First-principles data

Task: estimate the G0W0@PBE result for NdScO3 [Pnma] (on the r2SCAN structure) (remark: 4f levels left out).
Answer: theoretical least direct gap 6.72 eV
When NdScO3 (Pnma) is measured, the band gap is 5.52 eV (film, ellipsometry).

Q: What does r2SCANh give for SeCl4 [C2/c]?
A: The theoretical least direct gap is 3.94 eV.

Task: estimate the PBE0 result for KV2O4(IO3)3 [Ima2, orthorhombic].
Answer: theoretical least direct gap 3.66 eV

Task: estimate the DFT (r2SCAN) result for InPS4 [I-4, tetragonal].
Answer: theoretical least direct gap 2.93 eV
Experiment gives it a band gap of 3.44 eV.

Q: What does G0W0@r2SCAN give for LaRhO3 (lanthanum rhodate) [Pnma, orthorhombic] (r2SCAN-optimized structure)?
A: The theoretical least direct gap is 1.62 eV.
Experiment gives LaRhO3 (Pnma) a band gap of 1.6 eV.

Q: What does r2SCAN+rVV10, corrected for spin-orbit coupling give for TlTiO(PO4) (thallium titanyl phosphate) [Pna2_1, orthorhombic]?
A: The theoretical least direct gap is 2.96 eV.

Task: estimate the r2SCAN0 result for DyNiSb [F-43m] (on the r2SCAN structure) (remark: 4f levels left out).
Answer: theoretical least direct gap 2.18 eV

Task: estimate the B3LYP result for Tb4GaSbS9 [Aea2, orthorhombic] (r2SCAN-optimized structure) (remark: 4f levels left out).
Answer: theoretical least direct gap 3.58 eV
When Tb4GaSbS9 (Aea2) is measured, the band gap is 2.44 eV (orthorhombic).